Crystal  Space group  Case  Method  Remark  Result  experimental value
HfO₃Sn  Pm3̄m, #221  -  TPSS  -  mean atomic volume 14 A^3/atom  -
zinc-blende gallium nitride  F4̄3m, #216  -  r2SCAN meta-GGA  -  mean atomic volume 11 A^3/atom  GaN (P63mc): volume 11.52 Å³/atom (diffraction)
ordered MoS₁.₅Se₀.₅  Pmc2₁, #26  -  PBE+D3(BJ)  -  density 5.683 g/cm3; mean distance to the closest neighbouring atom 2.419 Å; a 3.179 Å; lattice parameter b 5.501 Å; lattice parameter c 12.26 Å  -
ordered In₀.₅Al₀.₅Sb  R3m, #160  -  DFT (PBEsol)  -  mean atomic volume 32 A^3/atom  -
PbFe2TiO6  R3  -  DFT-LDA  -  magnetization M 0.0 μB per atom  -
Ce₂Cl₂MnN₂  I4/mmm, #139  +1% uniaxial strain along [001]  DFT (PBEsol)  -  theoretical energy band gap 0.0 eV  -
WMo2Si6  C222  -4.5% biaxial strain in the (001) plane  DFT (PBE)  -  mean atomic volume 13 A^3/atom  -
Cd2STe  C2/m  -  DFT (PBE)  doubtful  density of states N(E) averaged over approximately EF ± 0.4 eV 0.202 states/eV per atom  -
Rh  Fm-3m  -  DFT (PBE)  -  mean atomic volume 14 A^3/atom  volume 13.75 Å³/atom (diffraction)
alumina (Al₂O₃)  R3m, #160  -0.75% uniaxial strain along [11-20]  HSE06@PBE  -  theoretical minimum direct energy gap 5.792 eV  unstrained Al2O3 (α, R-3c): band gap 8.8 eV (300 K)
BiLiO₆W  Imma, #74  -  r2SCAN meta-GGA  -  density 5.775 g/cm3; mean distance to the closest neighbouring atom 2.004 Å; a 7.356 Å; lattice parameter b 7.396 Å; lattice parameter c 10.48 Å; mean distance between the bismuth site and the 6 closest atoms 2.092 Å  -
Co₂FeO₆V  P1̄, #2  -  PBE+U  -  mean atomic volume 10 A^3/atom  -